Computed values

| Compound | Symmetry | Case | Theory | Remark | Mean atomic volume [Å³ per atom] | lab value |
|---|---|---|---|---|---|---|
| MnCd4S4Se | I-4, No. 82 | spins antiparallel between neighbouring (001) planes | r²SCAN | - | 25.3 | - |
| AlGaCdSe2TeS | P1, No. 1 | - | PBEsol | - | 26.1 | - |
| Bi2Sr5OTe | P4/mmm, No. 123 | P = 4.5 GPa | r²SCAN | - | 30.5 | - |
| Ru3SrBa2O9 | R-3m, No. 166 | - | CHGNet 0.3.0 (machine-learned potential) | - | 14.1 | - |
| ScCu2Zn | P4/mmm | P4/mmm order with 67% unlike pairs | PBEsol | - | 14.7 | - |
| ScCsS2 | P63/mmc, No. 194 | - | PBEsol | - | 24.8 | - |
| N | P21, No. 4 | P = 3 GPa | r2SCAN+D3(BJ) | - | 14.9 | - |
| Al2PAs | R3m, No. 160 | -0.8% (10-10) biaxial strain | GFN1-xTB (tight binding) | - | 21.2 | - |
| Cu3AsS3Se | Cm, No. 8 | - | r²SCAN | - | 18.9 | - |
| Sn2CdPbTeSe3 | Pmmm, No. 47 | - | MACE-MPA-0 (machine-learned potential) | - | 28.5 | - |
| WZrCaO6 | P312, No. 149 | - | r²SCAN | - | 13.5 | - |
| GaIrCaSrO6 | Cm, No. 8 | -2% [001] uniaxial strain | r²SCAN | - | 11.7 | - |
| La3Zn4Si2 | P-62m | - | r2SCAN+SOC | - | 22.1 | - |
| CoAl7MoNb2 | Cm, No. 8 | - | HSE06 | - | 15.0 | - |
| SnCdMg2Se4 | Pmmm, No. 47 | - | PBEsol | - | 22.6 | - |
| InGaAs2 | Imma | - | r²SCAN | - | 21.0 | - |
| CuS2O7 | P-1 | - | PBEsol | - | 13.7 | - |
| Tl6Co5Mn | Cmmm, No. 65 | +1% (001) biaxial strain | PBEsol | - | 16.3 | - |
| MgRaAsH | P3m1, No. 156 | - | r²SCAN | - | 24.0 | - |
| Sb4S3 | R-3m | -1% biaxial strain in the (0001) plane | LDA | doubtful: it relaxed to a cell whose proportions differ from the given one's by over 8% | 24.7 | - |
| FeSnAl | I4mm | - | PET-OMat-S (machine-learned potential) | - | 16.0 | - |
| NbHfCdC | P2/m, No. 10 | - | optB88-vdW | - | 16.8 | - |
| Cu3AuSn6 | R-3m | - | r2SCAN+SOC | - | 21.4 | - |
| Cd3Mg | Pmmn, No. 59 | - | r²SCAN | - | 21.0 | Cd3Mg (P63/mmc): volume 21.22 Å³/atom (diffraction) |
| SnMg2Te4 | I-42m, No. 121 | - | SG4 | - | 34.7 | - |
| Hf2BaSrO6 | P4/mmm, No. 123 | - | MS2 | - | 14.1 | - |
| Zn4Cd2S2TeSe3 | Cm, No. 8 | -2% [001] uniaxial strain | PET-OMAD-S+D3(BJ) (machine-learned potential) | - | 23.1 | - |
| Al5Cd | Pmma | - | r2SCAN-L | - | 17.5 | - |
| OsBaF6 | R-3m, No. 166 | P = 5 GPa | r2SCAN+D3(BJ)-ATM | - | 13.7 | - |
| K2TaRuO6 | Fm-3m | - | r2SCAN-L | not the ground state | 12.4 | - |
| Mg2Pb3GeSn2S8 | C2/m, No. 12 | - | PBEsol | - | 22.5 | - |
| NiFe13 | Amm2, No. 38 | +0.75% (100) biaxial strain | r²SCAN | doubtful: it relaxed to a cell whose proportions differ from the given one's by over 8% | 12.2 | - |